Simulation summary

| Formula | Symmetry | expt. | Method | Volume per atom [Å3/atom] |
|---|---|---|---|---|
| hexagonal KZnP | P63/mmc | volume 24.48 Å³/atom (diffraction) | DFT-r2SCAN | 24.1 |